Calculated properties

LDA gives Cr7Sn in Pm-3 an atomic volume of 12.1 Å³/atom.

r2SCAN+rVV10 predicts that ScRh2Ga4 in R-3m has an atomic volume of 15.7 Å³/atom.

rev-vdW-DF2 predicts that Ge3Bi2Se6 in R3m (at 1.5 GPa) has an atomic volume of 24.8 Å³/atom.

HSE predicts that CuNb2Sb3 in P-4m2 has a B0 of 134 GPa.

HSE gives Ni3Se4V in P-43m a calculated band-gap energy of 0.00 eV.

SevenNet-l3i5 (machine-learned potential) gives O4Rb2U in Cmmm (remark: without LO-TO splitting) a highest-frequency Γ mode without LO–TO splitting of 669 1/cm.

GGA-PBEsol predicts that CdK4Sn2Zn in C2/m (C2/m order with 33% unlike pairs) has an atomic volume of 35.5 Å³/atom.

GGA-PBEsol gives F6KRb2Ru in Fm-3m a formation energy per atom of -2.34 eV per atom.

r2SCAN+D3(BJ) gives C3H6N10O3 in P1 (at 6 GPa) a unit-cell parameter a of 3.774 Å, a length of lattice vector b of 6.649 Å, a c lattice constant of 7.004 Å, a calculated density of 2.239 g/cc, a mean distance to the closest neighbouring atom of 1.185 Å and a smallest first-neighbour distance of oxygen of 0.994 Å. In experiments on C3H6N10O3 (P1), a = 3.994, b = 6.999, c = 7.979 Å (single crystal, 296 K, single-crystal XRD, on the paper's own axes).

r²SCAN predicts that Cd2PbRb2Se4 in C2/m (at 6 GPa) has a unit-cell parameter a of 15.71 Å, a length of lattice vector b of 4.234 Å, a c lattice constant of 7.741 Å, a calculated density of 6.282 g/cc, a mean distance to the closest neighbouring atom of 2.793 Å and a smallest first-neighbour distance of cadmium of 2.546 Å.

r²SCAN gives Cl4Cs2I2W in I4/mmm a formation energy per atom of -1.40 eV per atom.

r2SCAN+D3(BJ) gives N in P2_1 (at 3 GPa) a length of lattice vector b of 6.026 Å, a calculated density of 1.565 g/cc, a smallest first-neighbour distance of nitrogen of 1.106 Å, a maximum first-shell N–neighbour separation r_max of 1.106 Å and a ΔV/V0 of -23.50 %. When N (solid) at ambient pressure is measured, the density is 1.03 g/cm³ (solidified gas).